compound	symmetry	theory	remark	result	experiment
CuGePS	R3m	HSE06+D3	-	calculated lowest direct bandgap 0.90 eV; crystallographic density D_x 4.55 g/cm^3; energy above the convex hull of competing phases -14 meV/atom	-
Mo₂O₄(P₂O₇)	Pnma	r²SCAN+U	-	calculated lowest direct bandgap 3.26 eV	-
La3BiO7	Cmcm	DFT-HSE06	-	calculated lowest direct bandgap 3.20 eV; crystallographic density D_x 7.04 g/cm^3; energy above the convex hull of competing phases -43 meV/atom	-
Mg₄CdSe₅	P3m1	DFT-HSE06	-	calculated lowest direct bandgap 2.58 eV	-
MgZn₄Se₅	I4̄	DFT-HSE06	-	calculated lowest direct bandgap 2.58 eV; crystallographic density D_x 4.75 g/cm^3; energy above the convex hull of competing phases 8 meV/atom	-
MgV₄O₁₀	P1̄	DFT-HSE06	-	calculated lowest direct bandgap 2.75 eV; crystallographic density D_x 3.52 g/cm^3; energy above the convex hull of competing phases 21 meV/atom	-
defect chalcopyrite CdGa₂Te₄	-	r²SCAN+rVV10	-	calculated lowest direct bandgap 1.65 eV	-
BaGeO₃	P6₃/mmc	DFT-HSE06	-	calculated lowest direct bandgap 5.57 eV	-
GeSi₃Te₄	R3m	DFT-HSE06	-	calculated lowest direct bandgap 0.31 eV	-
Zr₃WN₆	Iba2	DFT-HSE06	-	calculated lowest direct bandgap 2.42 eV	-
KCdZn₂(BO₃)₂F	P3̄1c	DFT-HSE06	-	calculated lowest direct bandgap 5.05 eV	-
Ca₄Al₆O₁₃	I4̄3m	DFT-HSE06	-	calculated lowest direct bandgap 5.62 eV	-
YGaTeO₆	P3̄1c	DFT-HSE06	-	calculated lowest direct bandgap 5.43 eV	-
AuIn₅Se₄S₄	P4̄2m	r²SCAN+rVV10	-	calculated lowest direct bandgap 0.57 eV	-
Bi₂MgSnO₆	R3	DFT-HSE06	-	calculated lowest direct bandgap 4.48 eV; calculated E_g (with SOC) 3.80 eV	-
Gd₄O₄Se₃	Amm2	DFT-HSE06	-	calculated lowest direct bandgap 2.07 eV	Gd4O4Se3 (C2/m): band gap = 1.46 eV (powder, diffuse reflectance)
Mg₂Ge₂As₃P	C2	DFT-HSE06	-	calculated lowest direct bandgap 1.77 eV	-
MgZnSnO4	Imma	r²SCANh	-	calculated lowest direct bandgap 3.78 eV; calculated E_g (with SOC) 3.78 eV; crystallographic density D_x 5.69 g/cm^3; energy above the convex hull of competing phases -9 meV/atom	-
Mn₂CrSbO₆	R3	DFT-HSE06	-	calculated lowest direct bandgap 3.33 eV	-
RbLuO₂	R3̄m	DFT-HSE06	-	calculated lowest direct bandgap 5.11 eV; crystallographic density D_x 7.41 g/cm^3; energy above the convex hull of competing phases -84 meV/atom	density = 7.6 g/cm³
LiScGe₂O₆ pyroxene	-	DFT-HSE06	-	calculated lowest direct bandgap 5.72 eV	-
beta-Li₃VO₄	-	DFT-HSE06	-	calculated lowest direct bandgap 5.95 eV; crystallographic density D_x 2.68 g/cm^3; energy above the convex hull of competing phases -153 meV/atom	optical gap = 3.87 eV (single crystal, UV-visible transmission edge)
RbZn₄P₃	P4/mmm	DFT-HSE06	-	calculated lowest direct bandgap 0.99 eV	-
Er4CdS7	Cm	DFT-HSE06	4f levels left out	calculated lowest direct bandgap 2.35 eV	-